First-principles data

Calculations on neutral C at an interstitial site in Ba$_{2}$SrAg$_{6}$ [P$\bar{3}$1m] (27-atom supercell, elemental reference states) with SevenNet-0 (machine-learned potential) yield a formation energy of 3.18 eV. Calculations on In substituting for Ge in CaRh$_{2}$GeP [I4mm] (20% In doping) with mBEEF yield a density of states within about 0.4 eV of the Fermi level of 0.425 states/eV per atom. With DFT (LDA), we obtain for the (001) surface of Rh4InSe8 [F-43m] (15.8 Å film) a work function of 5.46 eV. With SevenNet-l3i5 (machine-learned potential), we obtain for Ta substituting for Mo (next to 3 Mo, 1 Ti and 12 V) in TiV$_{8}$Mo$_{3}$ [P3m1] (site fraction 1/9) a substitution energy of -0.21 eV. With DFT (LDA), we obtain for TaNbN2 [P3m1] (remark: doubtful: it includes the strain energy of another functional's geometry) a formation energy of -1.52 eV per atom. Calculations on a (11$\bar{2}$0)-oriented surface of InVSe$_{2}$ [P$\bar{6}$m2] (film 4.9 angstroms in thickness) with DFT-r2SCAN yield a mean distance to the nearest neighbour of 2.538 Å, a distance between the film's outermost nuclei of 3.882 Å and a shortest distance between two atoms of 2.326 Å. Calculations on a neutral Al-on-As antisite (site 4 of 6) in In5AlAs6 [P3m1] (36-atom cell, from the pure elements) with DFT-PBEsol yield a formation energy of 2.25 eV. Calculations on a sheet of Zr3TaSe7Te [Cm] (1 layer) with r2SCAN+D3(BJ) yield a calculated band gap of 0.00 eV. With HSEsol, we obtain for HfSn3Te4 [I4mm] a calculated band gap of 0.00 eV. With DFT-r2SCAN, we obtain for a (100)-oriented surface of CaNiGe [P4/nmm] (film 12.4 angstroms in thickness) a surface energy of 0.97 J/m². With BEEF-vdW, we obtain for a (101)-oriented surface of Ta$_{4}$CoP [P4/mcc] (film 7.7 angstroms in thickness) a density of states within about 0.2 eV of the Fermi level of 0.961 states/eV per atom. With DFT-r2SCAN, we obtain for the (010) surface of In2GaP2Sb [Imm2] (6.3 Å film) a surface energy of 0.75 J/m². With rVV10, we obtain for LiMgWPd9 [I4/mmm] a density of states within about 0.4 eV of the Fermi level of 0.779 states/eV per atom. With DFT-PBEsol, we obtain for a (11$\bar{2}$0)-oriented surface of RbTlS [P3m1] (film 8.6 angstroms in thickness) an electron affinity of 1.81 eV. Calculations on SnGe$_{3}$Pb$_{3}$C$_{3}$ [R3m] with r2SCAN+rVV10 yield a formation energy of 1.09 eV per atom. Calculations on a neutral P-on-N antisite defect (next to 3 Al and 1 Ga) in GaAl$_{6}$N$_{3}$P$_{4}$ [R3m] (42-atom supercell, elemental reference states) with r2SCAN+D3(BJ) yield a formation energy of -0.12 eV. Calculations on VSn2 [P6422] with HSEsol yield a net magnetic moment of 0.33 μB per atom. With r2SCAN+SOC, we obtain for Cd substituting for Pd (site 3 of 3) in YPd$_{6}$Cu$_{6}$ [C2/m] (site fraction 1/12) a density of states within about 0.4 eV of the Fermi level of 0.333 states/eV per atom. With DFT-r2SCAN, we obtain for the (001) surface of BaAuGa [P213] (6.9 Å film) a surface energy of 0.75 J/m². With DFT-r2SCAN, we obtain for Cu$_{4}$Mg$_{2}$SiGeSe$_{7}$S [Pm] a mean electron effective mass of 0.18 electron masses. Calculations on Rb$_{3}$CrH$_{6}$ [Fm$\bar{3}$m] with HISS yield a net magnetic moment of 0.30 μB per atom. With DFT-PBEsol, we obtain for Y$_{4}$PdAg$_{2}$Ga [R$\bar{3}$m] (remark: without LO-TO splitting) a highest zone-center phonon frequency of 162 cm⁻¹. With DFT-PBEsol, we obtain for a (101)-oriented surface of La$_{3}$Cu$_{2}$ [I4/mmm] (film 10.7 angstroms in thickness) a work function of 3.35 eV. With DFT-PBEsol, we obtain for a neutral Rh monovacancy in Y$_{2}$Rh$_{3}$Si [P6$_{3}$/mmc] (36-atom supercell, elemental reference states) a formation energy of 2.63 eV. With HISS, we obtain for a neutral P monovacancy in a sheet of CaPS$_{3}$ (40 atoms per supercell) (remark: doubtful) an electron affinity of 3.51 eV. With AM05, we obtain for RbKH2I4 [I422] a shear modulus (Hill average) of 3.70 GPa, a Young's modulus (Hill average) of 9.51 GPa, a highest zone-centre vibration of the computed cell of 894.2 cm⁻¹, a Poisson's ratio (Hill average) of 0.285, a longitudinal speed of sound in a polycrystal of 1.890 km/s and a transverse speed of sound in a polycrystal of 1.037 km/s. Calculations on Zr$_{5}$Te$_{4}$ [I4/m] with DFT-r2SCAN yield a lattice constant a of 10.86 Å, a lattice constant c of 3.881 Å, a density of 7.012 g/cm³, a mean distance to the nearest neighbour of 2.953 Å and a mean distance from Te to its 6 nearest neighbours of 2.968 Å. When Zr5Te4 (I4/m) is measured, a = 10.766, c = 3.842 Å (293 K, diffraction). With DFT-PBEsol, we obtain for a (010)-oriented surface of LaNi$_{2}$Al$_{5}$ [Immm] (film 17.5 angstroms in thickness) a surface energy of 1.71 J/m². With MVS, we obtain for a (001) slab of Ba$_{2}$PdGa$_{2}$ (thickness ≈ 11 Å, indices referred to the ordered cell, Al substituted for the outermost Ga) a work function of 2.52 eV. Calculations on a (001)-oriented surface of Mg$_{5}$Pt$_{2}$ [C2/c] (film 3.7 angstroms in thickness) with r2SCAN+D3(BJ)+SOC (remark: doubtful: it includes the strain energy of another functional's geometry) yield a surface energy of 1.28 J/m². With AM05, we obtain for the (11-20) surface of Pt2PdGe4 [R-3m] (7.9 Å film) a density of states within about 0.2 eV of the Fermi level of 0.408 states/eV per atom. With HSE06@PBE, we obtain for a two-dimensional structure of epsilon-InSe (1-layer) an ionization potential of 6.38 eV.